* ScHf3 in P63/mmc, (0001) surface, 10.1 Å film: DFT-PBE mean distance to the nearest neighbour 2.998 Å, distance between the film's outermost nuclei 7.715 Å, shortest distance between two atoms 2.973 Å
* orthorhombic Mg2LaNi in No. 63: DFT-r2SCAN lattice constant a 4.291 Å, lattice constant b 10.09 Å, lattice constant c 8.209 Å; vs experimental value: a = 4.227, b = 10.303, c = 8.36 Å (on the paper's own axes)
* GeSb2Se2Te2, 2D form: DFT-r2SCAN calculated widest gap near the Fermi level 0.755 eV, calculated gap between filled and empty levels 0.755 eV
* (110) tetragonal Co3Ni surface in No. 123, 3.4 Å slab: vdW-DF-cx work function 4.4 eV
* trigonal Ti3O in No. 163, neutral vacancy on the O sublattice (VO) (site 2 of 2), 48-atom host supercell: DFT-r2SCAN mean outward shift of the defect site's first shell of neighbours 0.017 Å, largest shift of a host atom 0.018 Å
* CdO in Fm-3m, (001) surface, 7.1 Å film: DFT-HSE06 calculated band gap 1.1 eV; vs experimental value: bulk CdO (Fm-3m): optical gap = 2.3 eV
* Li3AlGa2S6 in C2, sheet, 2 layers: DFT (LDA) (remark: doubtful: it includes the strain energy of another functional's geometry) cleavage energy 0.3 J/m2
* InGaS3 in R32: PET-OMAD-S (machine-learned potential) shear modulus (Hill average) 27.76 GPa, Young's modulus (Hill average) 74.99 GPa, elastic constant C11 135.3 GPa, elastic constant C12 74.73 GPa, elastic constant C13 52.14 GPa, elastic constant C33 127.9 GPa